Crystal; Space group; Method; Remark; Average volume per atom [Å3/atom]; observed
Cu; -; AM05; -; 11.3; volume 11.60 Å³/atom (diffraction)
NaInO2; R-3m, #166; GGA-PBEsol; -; 12.4; -
Zn2PN3; Cmc21; AM05; -; 10.4; -
Co2MnSn; Fm-3m; r²SCAN0; -; 15.1; volume 13.57 Å³/atom (diffraction)
CsGeB3O7; Pna21; revTPSS; -; 14.3; volume 13.69 Å³/atom (293 K, diffraction)
Tl2O; R-3m, #166; BLYP; it relaxed far from the starting structure; 49.4; volume 22.51 Å³/atom (diffraction)
rhombohedral TiF3; R-3c, #167; DFT-LDA; -; 14.2; volume 14.53 Å³/atom (diffraction)
rhombohedral B4C; -; GGA-PBEsol; -; 7.3; -
NaB15; Imma, #74; r²SCAN+D3; -; 7.8; volume 7.92 Å³/atom (diffraction)
ErSi; Cmcm, #63; GGA-PBEsol; -; 20.3; volume 20.49 Å³/atom (diffraction)
TiMn2; P63/mmc; r²SCAN+D4; -; 14.0; volume 13.27 Å³/atom (diffraction)
Ag5IO6; R-3c, #167; GGA-PBE; -; 14.2; volume 13.63 Å³/atom (diffraction)
CsCl-type CsAu; Pm-3m; DFT-LDA; -; 33.1; volume 38.71 Å³/atom (diffraction)
K3Nb2AsSe11; Cc, #9; rVV10; -; 28.3; volume 27.76 Å³/atom (diffraction)
B6P; R-3m, #166; r²SCAN+D3; -; 8.6; -
CsPbI2Br; Pnma; BLYP; -; 51.0; CsPbI2Br (P21/m): volume 48.16 Å³/atom (295 K, diffraction)
berthierite (FeSb2S4); -; revPBE+D3; D3 may have made this false; 19.9; volume 21.65 Å³/atom (diffraction)
Ag2PdO2; Immm, #71; vdW-DF2; -; 15.6; volume 13.56 Å³/atom (diffraction)
Ni3TeO6; R3, #146; GGA-PBE; -; 10.7; volume 10.37 Å³/atom (292 K, diffraction)
BaCuSF; P4/nmm, #129; r²SCAN; -; 19.0; -
wurtzite CdSe; P63mc, #186; r²SCAN+rVV10; -; 28.4; volume 28.05 Å³/atom (diffraction)
orthorhombic Al2W3O12; -; HSE; -; 15.6; -
VAu2; Cmcm; vdW-DF3-opt2; -; 16.3; volume 15.93 Å³/atom (diffraction)
K2ZnSn2Se6; P4/ncc; r²SCAN0; -; 30.6; volume 29.55 Å³/atom (293 K, diffraction)